Simulation summary

PBE gives Sr3NbTi2O9 (space group P4/mmm) (-1.5% biaxial strain in the (001) plane) an a of 3.928 Å, a lattice parameter c of 12.07 Å, a density ρ of 5.311 g/cm3, a mean nearest-neighbor separation of 2.123 Å, a shortest bond length from Nb to its first coordination sphere of 1.964 Å and a longest Nb–X distance (X = first-shell neighbor) of 2.018 Å.

PBEsol gives Fe2Co3Ni3 (space group Fmmm) an a of 6.934 Å, a lattice parameter b of 6.974 Å, a lattice parameter c of 7.004 Å, a density ρ of 9.111 g/cm3, a mean nearest-neighbor separation of 2.459 Å and a shortest bond length from Fe to its first coordination sphere of 2.459 Å.

PBEsol predicts that IrMoO5 (space group Amm2) (-1.6% biaxial strain in the (001) plane) has an a of 3.693 Å, a lattice parameter b of 3.845 Å, a lattice parameter c of 12.43 Å, a density ρ of 6.925 g/cm3, a mean nearest-neighbor separation of 1.864 Å and a shortest bond length from O to its first coordination sphere of 1.779 Å.

PBE predicts that Hf3NbFe8 (space group P3m1) (spins ferromagnetic) has an a of 4.919 Å, a lattice parameter c of 8.004 Å, a density ρ of 10.64 g/cm3 and a mean nearest-neighbor separation of 2.580 Å.

rev-vdW-DF2 predicts that TiSiTe2 (space group Pmm2) (pressure: 4.5 GPa) has an a of 3.680 Å, a lattice parameter b of 3.685 Å, a lattice parameter c of 6.698 Å, a density ρ of 6.054 g/cm3, a mean nearest-neighbor separation of 2.676 Å and a shortest bond length from Te to its first coordination sphere of 2.664 Å.

PBEsol gives ThCr2Si2-type LaCo2P2 (ferromagnetic) (remark: doubtful) an a of 3.735 Å and a lattice parameter c of 11.09 Å. As measured, LaCo2P2 (tetragonal layered ThCr2Si2-type, I4/mmm) has a = 3.814, c = 11.041 Å (powder, diffraction).

PBE predicts that TiSi (space group Cmmm) (+2% uniaxial strain along [010]) has an a of 3.621 Å, a lattice parameter b of 4.298 Å, a lattice parameter c of 3.792 Å, a density ρ of 4.275 g/cm3, a mean nearest-neighbor separation of 2.621 Å and a shortest bond length from Si to its first coordination sphere of 2.621 Å. Experiment gives unstrained TiSi (FeB type, Pnma) a density of 4.34 g/cm³.

PBEsol gives L12 Ag3In (pressure: 20 GPa) an a of 3.961 Å, a density ρ of 11.72 g/cm3, a mean nearest-neighbor separation of 2.801 Å, a shortest bond length from Ag to its first coordination sphere of 2.801 Å, a longest Ag–X distance (X = first-shell neighbor) of 2.801 Å and a ΔV/V of -12.44 %. Experiment gives Ag3In (Pm-3m) at ambient pressure a = 4.144 Å (diffraction).

PBE predicts that Cd2SSe (space group Cm) has an a of 15.80 Å, a lattice parameter b of 4.280 Å, a lattice parameter c of 10.19 Å, a density ρ of 5.036 g/cm3, a mean nearest-neighbor separation of 2.594 Å and a conventional-cell β of 105.3 deg.

r²SCAN gives NaI (space group Fm-3m) (at 1.5 GPa) an a of 6.292 Å, a density ρ of 3.997 g/cm3, a mean nearest-neighbor separation of 3.146 Å, a shortest bond length from I to its first coordination sphere of 3.146 Å, a longest I–X distance (X = first-shell neighbor) of 3.146 Å and a ΔV/V of -6.999 %. Measurements on NaI (Fm-3m) at ambient pressure find a = 6.46 Å (300 K) and a density of 3.67 g/cm³.

r²SCAN predicts that Si3GeSn2 (space group Imm2) (uniaxial strain ε = +1.6% along [001]) has an a of 4.081 Å, a lattice parameter b of 4.110 Å, a lattice parameter c of 17.98 Å, a density ρ of 4.342 g/cm3, a mean nearest-neighbor separation of 2.486 Å and a shortest bond length from Ge to its first coordination sphere of 2.449 Å.

PBE predicts that Rb2PbZnBr6 (space group P4/mmm) (pressure: 1.5 GPa) has an a of 5.676 Å, a lattice parameter c of 10.78 Å, a density ρ of 4.413 g/cm3 and a mean nearest-neighbor separation of 2.888 Å.

PBE predicts that Fe2O3 (space group R-3c) (-1% uniaxial strain along [11-20]) has an a of 4.799 Å, a lattice parameter c of 13.34 Å, a density ρ of 6.031 g/cm3, a mean nearest-neighbor separation of 1.894 Å, a shortest bond length from O to its first coordination sphere of 1.891 Å and a longest O–X distance (X = first-shell neighbor) of 1.970 Å. Experiment gives unstrained Fe2O3 (R-3c) a density of 5.12 g/cm³ (given as specific gravity). Experiment gives unstrained Fe2O3 (corundum, R-3c) a = 5.035, c = 13.72 Å.

PBE+D3(BJ) gives WTiSSe3 (space group P3m1) an a of 3.323 Å, a lattice parameter c of 12.38 Å, a density ρ of 7.021 g/cm3 and a mean nearest-neighbor separation of 2.498 Å.

PBE gives Mg2Zn3O5 (space group R3m) an a of 3.271 Å, a lattice parameter c of 39.83 Å, a density ρ of 4.383 g/cm3, a mean nearest-neighbor separation of 1.994 Å, a shortest bond length from Mg to its first coordination sphere of 1.986 Å and a longest Mg–X distance (X = first-shell neighbor) of 1.992 Å.

rev-vdW-DF2 predicts that ZrSnTe4 (space group P2/m) has an a of 6.496 Å, a lattice parameter b of 3.955 Å, a lattice parameter c of 7.417 Å, a density ρ of 6.277 g/cm3, a mean nearest-neighbor separation of 2.919 Å and a conventional-cell β of 90.95 deg.

PBEsol gives NiFe (space group R-3m) ((0001)-plane biaxial strain: +1.5%) an a of 2.506 Å, a lattice parameter c of 12.11 Å, a density ρ of 8.662 g/cm3, a mean nearest-neighbor separation of 2.484 Å, a shortest bond length from Fe to its first coordination sphere of 2.484 Å and a longest Fe–X distance (X = first-shell neighbor) of 2.506 Å. As measured, unstrained NiFe (tetrataenite, P4/mmm) has a density of 8.275 g/cm³ (calculated from cell).

PBE gives In3Cu5O4 (space group C2/m) an a of 10.59 Å, a lattice parameter b of 6.028 Å, a lattice parameter c of 7.890 Å, a density ρ of 5.707 g/cm3, a mean nearest-neighbor separation of 2.011 Å and a conventional-cell β of 122.9 deg.

PBE gives InGa3Al2P6 (space group Cm) ((100)-plane biaxial strain: +1.6%) an a of 20.42 Å, a lattice parameter b of 4.007 Å, a lattice parameter c of 6.941 Å, a density ρ of 3.505 g/cm3, a mean nearest-neighbor separation of 2.402 Å and a shortest bond length from Al to its first coordination sphere of 2.367 Å.

PBE+U gives In2Ni2Ga2O9 (space group Pbam) an a of 7.516 Å, a lattice parameter b of 8.381 Å and a lattice parameter c of 6.612 Å.

LDA gives TiTa5Al2C4 (space group P3m1) (-1.6% uniaxial strain along [11-20]) an a of 3.067 Å, a lattice parameter c of 18.88 Å, a density ρ of 11.50 g/cm3, a mean nearest-neighbor separation of 2.252 Å, a shortest bond length from Ti to its first coordination sphere of 2.068 Å and a longest Ti–X distance (X = first-shell neighbor) of 2.081 Å.

rev-vdW-DF2 gives aluminium nitride (space group P63/mmc) (pressure: 2 GPa) an a of 3.115 Å, a lattice parameter c of 6.829 Å, a density ρ of 2.373 g/cm3, a mean nearest-neighbor separation of 1.798 Å and an average nearest-neighbor distance at the 3-coordinate Al site of 1.798 Å. In experiments on AlN (graphite-like (g-AlN), P63/mmc), a = 3.08 Å (film, few-monolayer epitaxial layer on nitrided Si(111)). In experiments on AlN (hexagonal, P63mc) at ambient pressure, the density is 3.26 g/cm³ (theoretical).

r²SCAN predicts that SnGeTe2 (space group C2/m) ((100)-plane biaxial strain: -0.75%) has an a of 22.70 Å, a lattice parameter b of 4.337 Å, a lattice parameter c of 7.598 Å, a density ρ of 6.301 g/cm3, a mean nearest-neighbor separation of 3.019 Å and a shortest bond length from Sn to its first coordination sphere of 3.046 Å.

PBEsol predicts that GaAl3N4 (space group Pm) ((001)-plane biaxial strain: +0.75%) has an a of 5.081 Å, a lattice parameter b of 3.153 Å, a lattice parameter c of 5.392 Å, a density ρ of 3.973 g/cm3, a mean nearest-neighbor separation of 1.901 Å and a shortest bond length from Ga to its first coordination sphere of 1.940 Å.

PBE predicts that sodium yttrium tetrafluoride (space group R-3m) (uniaxial strain ε = +1.5% along [0001]) has an a of 3.934 Å, a lattice parameter c of 19.43 Å, a density ρ of 3.594 g/cm3, a mean nearest-neighbor separation of 2.275 Å, a shortest bond length from Y to its first coordination sphere of 2.159 Å and a longest Y–X distance (X = first-shell neighbor) of 2.330 Å. As measured, unstrained NaYF4 (β, fluorite structure, Fm-3m) has a density of 3.87 g/cm³ (298 K).

PBEsol gives CaCdPb (space group P-62m) (+1% uniaxial strain along [1-100]) an a of 7.722 Å, a lattice parameter c of 4.719 Å, a density ρ of 7.401 g/cm3, a mean nearest-neighbor separation of 3.065 Å, a shortest bond length from Ca to its first coordination sphere of 3.282 Å and a longest Ca–X distance (X = first-shell neighbor) of 3.989 Å.

PBEsol gives GdFe4Al8 (space group I4/mmm) ((001)-plane biaxial strain: -1.6%) an a of 8.499 Å, a lattice parameter c of 4.998 Å, a density ρ of 5.487 g/cm3, a mean nearest-neighbor separation of 2.540 Å, a shortest bond length from Al to its first coordination sphere of 2.477 Å and a longest Al–X distance (X = first-shell neighbor) of 3.156 Å. Experiment gives unstrained GdFe4Al8 (ThMn12 type, I4/mmm) a = 8.75, c = 5.01 Å (X-ray diffraction).

PBE gives Hf2Zr2C3N (space group R-3m) ((10-10)-plane biaxial strain: +1.6%) an a of 3.288 Å, a lattice parameter c of 32.70 Å, a density ρ of 9.484 g/cm3, a mean nearest-neighbor separation of 2.312 Å, a shortest bond length from Hf to its first coordination sphere of 2.315 Å and a longest Hf–X distance (X = first-shell neighbor) of 2.379 Å.

r²SCAN gives C15 ZrZn2 (space group Fd-3m) (at 6 GPa) an a of 7.230 Å, a density ρ of 7.803 g/cm3, a mean nearest-neighbor separation of 2.703 Å, a shortest bond length from Zn to its first coordination sphere of 2.556 Å, a longest Zn–X distance (X = first-shell neighbor) of 2.556 Å and a ΔV/V of -4.627 %. Experimentally, ZrZn2 (cubic, Fd-3m) at ambient pressure has a = 7.41 Å and a density of 7.16 g/cm³.

rev-vdW-DF2 gives W3O5Se4 (space group Amm2) an a of 3.767 Å, a lattice parameter b of 7.576 Å, a lattice parameter c of 18.82 Å, a density ρ of 5.858 g/cm3 and a mean nearest-neighbor separation of 2.030 Å.

PBE predicts that SrSn2Si2 (space group P-3m1) (+1.5% uniaxial strain along [0001]) has an a of 4.743 Å, a lattice parameter c of 7.088 Å, a density ρ of 4.583 g/cm3, a mean nearest-neighbor separation of 2.845 Å, a shortest bond length from Sn to its first coordination sphere of 2.727 Å and a longest Sn–X distance (X = first-shell neighbor) of 2.808 Å.

r2SCAN+D3(BJ) gives zirconium(III) bromide (space group P63/mcm) an a of 6.770 Å, a lattice parameter c of 6.204 Å, a density ρ of 4.463 g/cm3, a mean nearest-neighbor separation of 2.695 Å, a shortest bond length from Zr to its first coordination sphere of 2.695 Å and a longest Zr–X distance (X = first-shell neighbor) of 2.695 Å. Measurements on it find a = 6.747, c = 6.314 Å (powder, Guinier X-ray diffraction) and a density of 4.52 g/cm³ (hexagonal).